hexagonal NaSbZn (space group P6$_{3}$mc, no. 186) by r2SCAN meta-GGA (remark: doubtful: it includes the strain energy of another functional's geometry) => ΔE$_{f}$ -0.41 eV per atom
hexagonal Cu$_{4}$LaPt (space group P-6m2, no. 187) by HSE06 hybrid DFT => ΔE$_{f}$ -0.41 eV per atom
YLuInF7 (space group Amm2) by SevenNet-0 (machine-learned potential) => ΔE$_{f}$ -3.62 eV per atom
A15 Ta3Au (space group Pm-3n) by PET-OMat-S (machine-learned potential) => ΔE$_{f}$ -0.06 eV per atom
monoclinic Al$_{8}$CaCdO$_{14}$ (space group C2, no. 5) by r2SCAN meta-GGA => ΔE$_{f}$ -3.13 eV per atom
monoclinic C$_{3}$InNSn$_{3}$ (space group Pm, no. 6) by SevenNet-0 (machine-learned potential) => ΔE$_{f}$ 0.60 eV per atom
cubic Li$_{3}$S$_{4}$Sb (space group P-43m, no. 215) by optB88-vdW => ΔE$_{f}$ -0.98 eV per atom
orthorhombic BNi (space group Cmcm, no. 63) by DFT (PBEsol) => ΔE$_{f}$ -0.30 eV per atom; vs expt.: formation enthalpy -0.2384 eV/atom (quoted from thermochemical reference data)
orthorhombic CdGa$_{3}$Rh$_{2}$ (space group Fmmm, no. 69) by PET-MAD-S 1.6 (machine-learned potential) => ΔE$_{f}$ -0.46 eV per atom
LaYCu2O4 (space group P-3m1) by DFT (PBEsol) => ΔE$_{f}$ -2.37 eV per atom
monoclinic AuIn$_{2}$Pd (space group Pm, no. 6) by HSE06 hybrid DFT => ΔE$_{f}$ -0.42 eV per atom
tetragonal HfIn$_{6}$Mg$_{2}$Zr$_{3}$ (space group I4mm, no. 107) by DFT (PBEsol) => ΔE$_{f}$ -0.25 eV per atom
tetragonal AlCuNiPd (space group I-4m2, no. 119) by MACE-MPA-0 (machine-learned potential) => ΔE$_{f}$ -0.46 eV per atom
cubic RhRuScZr (space group F-43m, no. 216) by HSE06 hybrid DFT => ΔE$_{f}$ -1.03 eV per atom
PbGe13 (space group I-4m2) by PET-OMat-S (machine-learned potential) => ΔE$_{f}$ 0.06 eV per atom
monoclinic In$_{4}$N$_{2}$PSb (space group Pm, no. 6) by r2SCAN meta-GGA => ΔE$_{f}$ -0.01 eV per atom
monoclinic Ag$_{3}$AlLa$_{2}$ (space group Cm, no. 8) by PET-OMat-S (machine-learned potential) => ΔE$_{f}$ -0.36 eV per atom
trigonal La$_{2}$Se$_{3}$Sr (space group P-3m1, no. 164) by r2SCAN+SOC => ΔE$_{f}$ -2.28 eV per atom
trigonal S$_{2}$TeY$_{3}$ (space group P-3m1, no. 164) by DFT (PBEsol) => ΔE$_{f}$ -1.89 eV per atom
Nb4RuMo3 (space group P4/mmm) by HSE06 hybrid DFT (remark: doubtful: it includes the strain energy of another functional's geometry) => ΔE$_{f}$ -0.24 eV per atom
Al3Ga2PAs4 (space group Imm2) by PET-OMat-S (machine-learned potential) => ΔE$_{f}$ -0.44 eV per atom
orthorhombic Hg$_{3}$STe$_{2}$ (space group Cmc2$_{1}$, no. 36) by vdW-DF-C09 => ΔE$_{f}$ -0.18 eV per atom
orthorhombic AlGaO$_{3}$ (space group Pmn2$_{1}$, no. 31) by HSE06 hybrid DFT => ΔE$_{f}$ -2.45 eV per atom
monoclinic Cu$_{2}$S$_{3}$Ti (space group C2/m, no. 12) by optB88-vdW (remark: doubtful: it includes the strain energy of another functional's geometry) => ΔE$_{f}$ -0.93 eV per atom